First-principles data

rhombohedral InGaO3 (space group R-3) by r2SCAN => E_g (r2SCAN, 300 K) 1.87 eV; vs experiment: InGaO3 (β-Ga2O3 type, C2/m): band gap = 3.3 eV (approximate)
Ruddlesden-Popper Sr2TiO4 (space group I4/mmm) by r2SCAN => E_g (r2SCAN, 300 K) 1.95 eV; vs experiment: band gap = 3.25 eV (powder, photoelectrochemical photocurrent spectrum)
MgB4 (space group Pnma) by r2SCAN => E_g (r2SCAN, 300 K) 0.31 eV
orthorhombic Mg3V2O8 (space group Cmce) by r2SCAN => E_g (r2SCAN, 300 K) 2.76 eV; vs experiment: optical gap = 3.85 eV (fundamental absorption boundary, optical absorption)
cubic ordered BaZr0.5Ti0.5O3 (space group Fm-3m) by r2SCAN => E_g (r2SCAN, 300 K) 2.38 eV; vs experiment: BaZr0.5Ti0.5O3 (alloy, Pm-3m): band gap = 3.3 eV (diffuse reflectance)
icosahedral boron arsenide (B6As) by r2SCAN => E_g (r2SCAN, 300 K) 2.67 eV; vs experiment: band gap = 3.47 eV
stannite Cu2HgGeS4 (space group I-42m) by r2SCAN => E_g (r2SCAN, 300 K) 0.24 eV; vs experiment: Cu2HgGeS4 (high-temperature orthorhombic, Pmn21): band gap = 1.6 eV
tetragonal Cu2BeSiS4 (space group I-42m) by r2SCAN => E_g (r2SCAN, 300 K) 1.75 eV